Simulation summary

According to PET-OMat-S (machine-learned potential), LaNi2Ga (space group P63/mmc) has a shear modulus (Hill average) of 30.44 GPa, a Young's modulus (Hill average) of 81.17 GPa, an elastic constant C11 of 158.3 GPa, an elastic constant C12 of 72.74 GPa, an elastic constant C13 of 48.83 GPa and an elastic constant C33 of 100.7 GPa.

According to r2SCAN+rVV10, NbOI3 (space group C2) has a lattice constant a of 14.59 Å, a lattice constant b of 3.929 Å, a lattice constant c of 12.61 Å and a β of the conventional cell of 120.0 °. As measured, NbOI3 (C2) has a = 14.624, b = 3.991, c = 12.602 Å (X-ray diffraction, on the paper's own axes).

According to HISS+SOC, a (100) slab of Ti2WSi2 (space group P4/mbm) (film thickness 9.7 Å) has a calculated band gap of 0.00 eV.

According to optB86b-vdW, YCu4P2 (space group P42/mnm) has a density of states within about 0.4 eV of the Fermi level of 0.281 states/eV per atom.

According to DD-r2SCANH, a sulfur substitutional on oxygen (next to 2 Ca and 2 Sn) in Ca3Sn2O7 (space group Cmc21) (on 1 of 14 sublattice sites) has a calculated widest gap near the Fermi level of 4.567 eV and a calculated gap between filled and empty levels of 4.567 eV.

According to SG4, Cu4In2SnBi (space group Pmm2) has a volume of 18.7 Å³ per atom.

At the r2SCAN meta-GGA level, Nb2VRu6Zn3 (space group Immm) shows a density of states within about 0.4 eV of the Fermi level of 0.777 states/eV per atom, a shear modulus (Hill average) of 89.41 GPa, a Young's modulus (Hill average) of 238.6 GPa, an energy of mixing from NbRu2Zn and VRu2Zn in the Fm-3m structure of 3.600 meV/atom, a Poisson's ratio (Hill average) of 0.334 and a longitudinal speed of sound in a polycrystal of 5.928 km/s.

According to r2SCAN+rVV10+SOC, a neutral selenium vacancy in a sheet of Nb2CSSe (35-atom supercell, elemental reference states) has a defect formation energy of 1.77 eV.

According to SCAN, FeSi2 (space group P42/mnm) has a volume of 14.4 Å³ per atom. Measurements on FeSi2 (P4/mmm) find a volume of 12.47 Å³/atom (diffraction).

At the PET-OMAD-S (machine-learned potential) level, the (001) surface of IrRh8 (space group I4/mmm) (5.7 Å film) shows a surface energy of 2.63 J/m².

According to r2SCAN meta-GGA, a sodium substitutional on silicon in Mg2SiO4 (space group Cmc21) (on 1 of 6 sublattice sites) has a lattice constant a of 2.834 Å, a lattice constant b of 9.532 Å, a lattice constant c of 9.423 Å, a mean distance from the doped site to its 6 nearest neighbours of 2.178 Å and a change in volume per atom of 4.845 %.

According to DFT (PBEsol), a gallium substitutional on gold (site 2 of 3) in Sr2Au4InSn3 (space group C222) (on 1 of 12 sublattice sites) has a density of states within about 0.4 eV of the Fermi level of 0.370 states/eV per atom.